Simulation summary

formula & space group & system & method & remark & result & measured \\
\hline
InZnAg & No. 156 & Cd_In, 1 of 9 replaced & HISS & doubtful & density of electronic states g(E) within roughly 0.4 eV on either side of the Fermi level 0.249 states/eV per atom & - \\
Ag₂Zr(100) & No. 139 & thickness t = 7.0 Å & PBEsol & - & density of electronic states g(E) within roughly 0.2 eV on either side of the Fermi level 1.060 states/eV per atom & - \\
Sn₂Zn₂Eu & No. 129 & - & PBEsol & - & unit-cell parameter a 4.528 Å; lattice parameter c 11.13 Å; mass density 7.573 g/cm3; mean nearest-neighbour distance 2.793 Å; closest atom–atom distance 2.547 Å & a = 4.528, c = 11.37 Å (X-ray diffraction) \\
RhMnHf₂(110) & No. 123 & thickness t = 6.7 Å & r2SCAN & - & density of electronic states g(E) within roughly 0.2 eV on either side of the Fermi level 0.807 states/eV per atom; spin polarization around the Fermi energy -39.66 %; maximum local spin moment 3.312 μB & - \\
YGe(100) & No. 62 & thickness t = 15.8 Å & LDA & doubtful: it includes the strain energy of another functional's geometry & surface energy γ 1.79 J/m^2 & - \\
NiMnSc₂O₆(010) & No. 14 & thickness t = 5.3 Å & r2SCAN+rVV10 & not the ground state & net magnetic moment μ 0.50 μB/atom & - \\
Pt₉Mg₂Sb & No. 123 & Li_Mg, 1 of 8 replaced & r2SCAN+SOC & - & density of electronic states g(E) within roughly 0.4 eV on either side of the Fermi level 0.599 states/eV per atom & - \\
Zr2S3Te & C2/m & - & rVV10 & - & density of electronic states g(E) within roughly 0.4 eV on either side of the Fermi level 0.229 states/eV per atom & - \\
RbGeSbBr6 & P312 & - & r2SCAN & doubtful: it includes the strain energy of another functional's geometry & heat of formation -1.06 eV atom⁻¹ & - \\
TaGaO₄ & No. 60 & In_Ga, 1 of 8 replaced & r2SCAN+SOC & - & calculated widest DOS gap near the Fermi level E_F 3.563 eV; calculated HOMO-LUMO gap 3.563 eV & undoped TaGaO4 (P2/c): band gap 4.61 eV (powder, diffuse reflectance) \\
Cu₃Sr₂O₅(100) & No. 65 & thickness t = 7.8 Å & r2SCAN & - & surface energy γ 1.04 J/m^2 & - \\
ordered Ba₃Al₁.₅Ga₀.₅GeSi & No. 1 & - & PBEsol & - & heat of formation -0.46 eV atom⁻¹ & - \\
Bi₂NiZr₄(101) & No. 140 & thickness t = 6.9 Å & PBEsol & - & electron work function 3.59 eV & - \\
ordered CaZn₂In₀.₅Ga₁.₅ & No. 115 & Mg_In, 1 of 4 replaced & r2SCAN & - & unit-cell parameter a 4.193 Å; lattice parameter c 11.14 Å; average distance from the impurity site to the 8 nearest atoms 2.782 Å; per-atom volume change ΔV/V_0 -0.170 % & - \\
wurtzite MgSe & No. 186 & P_Se, 1 of 24 replaced & WC & doubtful: it includes the strain energy of another functional's geometry & substitution energy 3.10 eV & - \\
ZnSnBaSb₂ & No. 9 & - & r2SCAN & - & unit-cell parameter a 4.757 Å; b lattice parameter 17.85 Å; lattice parameter c 7.492 Å & - \\
ordered In₀.₅Al₀.₅Se(010) & No. 9 & thickness t = 8.7 Å & LDA & doubtful: it includes the strain energy of another functional's geometry & surface energy γ 0.27 J/m^2 & - \\
Ga₂InTeSe₂ & No. 8 & 2D sheet, 2 layers thick & rev-vdW-DF2 & doubtful & electron affinity (EA) 4.37 eV & - \\
Zr2AuAg & I4/mmm & (100) surface, 6.3 Å film & HISS & doubtful: it includes the strain energy of another functional's geometry & surface energy γ 1.49 J/m^2 & - \\
Au3In4Sb2 & P3m1 & Ni substituting for Au (next to 7 In and 1 Sb), 1 in 12 & PBEsol & - & substitution energy 0.05 eV & - \\
Ti5Ta2Nb & Fmm2 & - & r2SCAN & - & unit-cell parameter a 6.730 Å; b lattice parameter 8.783 Å; lattice parameter c 9.473 Å & - \\
Ag₃SiTe₄(010) & No. 31 & thickness t = 7.6 Å & LDA & - & density of electronic states g(E) within roughly 0.2 eV on either side of the Fermi level 0.347 states/eV per atom & - \\
Pt7Ni2 & P-31m & (11-20) surface, 7.1 Å film & EAM (force field) & - & surface energy γ 2.50 J/m^2 & - \\
Zr3NbCu2 & P4/mmm & Sc substituting for Nb, 1 in 4 & r2SCAN & - & density of electronic states g(E) within roughly 0.4 eV on either side of the Fermi level 1.038 states/eV per atom & - \\